Simulation summary

Compound, Symmetry, System, Theory, Result, observed
MgInGaO4, "Imma, No. 74", -, PBEsol, computed band gap 2.19 eV, -
bismuth-I, -, "(0001) biaxial strain, ε = -1%", vdW-DF, "density of states within about 0.2 eV of the Fermi level 0.113 states/eV per atom; energy relative to the unstrained cell 1.280 meV/atom; mean in-plane stress, positive in tension -0.457 GPa", -
WNbS3Te, P3m1, +2.4% biaxial strain in the (0001) plane, PBE+D3(BJ), "density of states within about 0.2 eV of the Fermi level 0.805 states/eV per atom; energy relative to the unstrained cell 3.720 meV/atom; mean in-plane stress, positive in tension 1.391 GPa", -
α-lead(II) oxide, "P4/nmm, No. 129", -, r2SCAN+rVV10, volume 19.8 Å³/atom, "volume = 19.65 Å³/atom (30 K, diffraction)"
NiGe, P63/mmc, -, LDA, energy of formation -0.28 eV/atom, -
PdPtGe, "Pm, No. 6", "(010) biaxial strain, ε = +1.6%", PBE, longest distance from Pt to its first shell of neighbours 2.970 Å; strain normal to the (010) plane -2.825 %, -
WVAs2Cl2, "P-6m2, No. 187", 4 GPa, PBE+D3(BJ), density of states within about 0.2 eV of the Fermi level 0.594 states/eV per atom, -
SrAs2O6, "P-31m, No. 162", -, PBEsol, elastic constant C33 149.8 GPa; elastic constant C44 47.88 GPa; Poisson's ratio (Hill average) 0.281; longitudinal speed of sound in a polycrystal 6.435 km/s; transverse speed of sound in a polycrystal 3.551 km/s; elastic Debye temperature 506.7 K, -